HSE06, as a correction to r²SCAN+rVV10 predicts that the (11$\bar{2}$0) surface plane of magnesium orthotellurate (Mg$_3$TeO$_6$) (R$\bar{3}$, rhombohedral) (remark: about 0.6 eV more on a face of like energy) has a HSE06 ionization potential of the most stable surface of 6.82 eV and an electron affinity χ calculated with HSE06 of 1.38 eV.
r²SCAN predicts that the (101) surface of Sc2Zr3Ge4 (P41212) has an electron work function of 4.40 eV.
r²SCAN+rVV10 gives Pt$_2$KSe$_3$ (P$\bar{3}$m1, trigonal) a B$_0$ of 33 GPa.
r²SCAN+rVV10 predicts that double perovskite Ba2MgWO6 (Fm-3m) has an average volume per atom of 13.2 Å³ per atom. Experimentally, it has a volume of 13.35 Å³/atom (diffraction).
r²SCAN predicts that the (10$\bar{1}$) surface plane of IrFeSr$_2$O$_6$ (P$\bar{1}$, triclinic) has a surface energy of 1.32 J/m².
r²SCAN predicts that elpasolite YNaRb$_2$F$_6$ has an average volume per atom of 17.2 Å³ per atom. Experimentally, it has a volume of 17.59 Å³/atom (diffraction).
PBE0 predicts that Ba$_7$VO$_{16}$ (Cm, monoclinic) has an average volume per atom of 16.5 Å³ per atom.
HSE06 gives thallium pyrovanadate (Tl$_4$V$_2$O$_7$) (P$\bar{3}$m1, trigonal) a calculated direct gap E$_g$^dir of 3.30 eV and a bandgap calculated with spin–orbit coupling (SOC) of 3.03 eV.
r²SCAN predicts that Ti4VGa3 (I4/mmm) has a B$_0$ of 137 GPa.
the study of adsorption in HSE06+D4 (starting from r²SCAN's structures) gives the (010) surface plane of Hf$_3$BN$_2$ (Immm, orthorhombic) a HSE06-D4 E$_{ad}$ of H of -0.61 eV.
r²SCAN predicts that HfBa$_4$O$_6$ (R$\bar{3}$c, rhombohedral) has a calculated E$_{gap}$ of 3.52 eV.
r²SCAN predicts that the C$_\text{i}$ defect in Ta$_4$N$_5$ (I4/m, tetragonal) has a single-atom carbon binding energy in the host of -3.14 eV, an excess volume of the cell with one added C atom over the pristine cell of 5.4 Å³ and a M$_{tot}$(host cell + one C atom) − M$_{tot}$(host cell) of 0.00 μ_B.